Computed values

Mn2Co2Pd2GaAl (P-4m2, tetragonal) by DFT (r2SCAN) → V/N 13.2 Å³/atom
Al7P4Sb3 (R3), -1% biaxial strain in the (11-20) plane by DFT-PBEsol → V/N 23.5 Å³/atom
HfZr2S2Te4 (Cm, monoclinic), +2.4% (001) biaxial strain by r²SCAN+D3(BJ) → V/N 29.5 Å³/atom
ordered Na0.75Li0.25O (Amm2, orthorhombic) by DFT (r2SCAN) (remark: doubtful: it relaxed to a cell whose proportions differ from the given one's by over 8%) → V/N 13.3 Å³/atom
MgGeAl2In2Se8 (Cm) by DFT-PBEsol → V/N 24.1 Å³/atom
Sc2CuAgO4 (P-6m2, hexagonal) by DFT-PBEsol → V/N 13.1 Å³/atom
CsMg2Zn2Bi3 (R-3m, rhombohedral) by PET-MAD-S 1.6 (machine-learned potential) → V/N 32.0 Å³/atom
IrSn2 (Fm-3m, cubic) by DFT (r2SCAN) → V/N 21.6 Å³/atom; vs experimental value: volume 21.22 Å³/atom (diffraction)
ordered Mo0.75W0.25Se2 (R3m, rhombohedral) by GFN1-xTB (tight binding) (remark: doubtful: it relaxed to a cell whose proportions differ from the given one's by over 8%) → V/N 19.6 Å³/atom
Sn3Bi2Se6 (P-31m, trigonal) by DFT-PBEsol → V/N 28.6 Å³/atom
C10H14O4Pd (P-1) by r²SCAN+rVV10 → V/N 8.8 Å³/atom
mitrofanovite Pt3Te4 by rev-vdW-DF2 → V/N 23.7 Å³/atom; vs experimental value: volume 23.21 Å³/atom (diffraction)
Ir3GaC (Pm-3m) by SOGGA → V/N 13.2 Å³/atom
HP1-SiS2 (P21/c), -1.2% uniaxial strain along [001] by BEEF-vdW → V/N 25.1 Å³/atom; vs experimental value: unstrained SiS2 (I-42d): volume 21.34 Å³/atom (diffraction)
BaAgBr6 (C2/m) by DFT-PBEsol → V/N 30.4 Å³/atom
LiScTaCoCu2Al3 (Pm, monoclinic), -0.8% (001) biaxial strain by DFT-PBEsol → V/N 14.7 Å³/atom
NaLi3PtO4 (P1, triclinic) by r²SCAN+rVV10 → V/N 10.9 Å³/atom
Mo3NbC2N2 (R-3m, rhombohedral) by DFT-PBEsol → V/N 10.3 Å³/atom
NaLi2WF6 (R-3) by DFT-PBEsol (remark: doubtful: a missing or small moment may come from starting with too little spin, or none) → V/N 12.1 Å³/atom
Ru6Ag6CuNi3 (Fmm2, orthorhombic) by SevenNet-l3i5 (machine-learned potential) → V/N 14.7 Å³/atom
Zr4NiPt3Ge4 (Pm, monoclinic), under uniaxial strain of -3% in the [010] direction by DFT-PBEsol → V/N 16.3 Å³/atom
FeNi9Zn2 (P4/mmm), -3% biaxial strain in the (001) plane by DFT-PBEsol → V/N 10.5 Å³/atom
C8H8N18O8 (P-1, triclinic), -1% (001) biaxial strain by SevenNet-0+D3(BJ) (machine-learned potential) (remark: doubtful: it relaxed to a cell whose proportions differ from the given one's by over 8%) → V/N 11.0 Å³/atom; vs experimental value: unstrained C8H8N18O8 (P-1): volume 10.31 Å³/atom (85 K, diffraction)
HgGaCl4 (P-1, triclinic), under uniaxial strain of +1.2% in the [100] direction by rev-vdW-DF2 → V/N 27.0 Å³/atom